First-principles data

rutile germanium oxide in P4$_{2}$/mnm by r²SCAN0 → heat of formation -1.9 eV atom⁻¹; vs lab value: formation enthalpy = -580 kJ/mol (tetragonal, 298 K)
P-phase sodium niobium oxide by DFT (PBEsol) → heat of formation -2.6 eV atom⁻¹; vs lab value: formation enthalpy = -1315.9 kJ/mol (298 K)
rubidium hexafluorozirconate (Rb$_{2}$ZrF$_{6}$) in P$\bar{3}$m1 by revTPSS → heat of formation -3.4 eV atom⁻¹
cubic strontium dichloride by MS2 → heat of formation -2.7 eV atom⁻¹; vs lab value: formation enthalpy = -828.4 kJ/mol (298 K)
tungsten tetraboride (WB$_{4}$) in P6$_{3}$/mmc by r²SCAN+rVV10 → heat of formation -0.2 eV atom⁻¹
calcium boride (CaB$_{6}$) in Pm$\bar{3}$m by HSEsol → heat of formation -0.4 eV atom⁻¹; vs lab value: formation enthalpy = -28.6 kcal/mol (298 K)
rhombohedral SbI3 in R-3 by r2SCAN meta-GGA → heat of formation -0.4 eV atom⁻¹; vs lab value: formation enthalpy = -24 kcal/mol (298 K)
CsCl-type AuY by DFT (PBEsol) → heat of formation -0.9 eV atom⁻¹
RbYTe$_{2}$O$_{6}$ in Pnma by r²SCAN, corrected for spin-orbit coupling → heat of formation -2.0 eV atom⁻¹
chalcopyrite silver gallium diselenide by optB86b-vdW → heat of formation -0.4 eV atom⁻¹; vs lab value: formation enthalpy = -239.4 kJ/mol (298 K, EMF)
Ta3N5 in Cmcm by HSE06+D3 → heat of formation -1.1 eV atom⁻¹; vs lab value: formation enthalpy = -849.8 kJ/mol, or -1.101 eV/atom (powder, high-temperature oxide melt drop solution calorimetry)
Sm2Ti2O5S2 in I4/mmm by rVV10 → heat of formation -3.1 eV atom⁻¹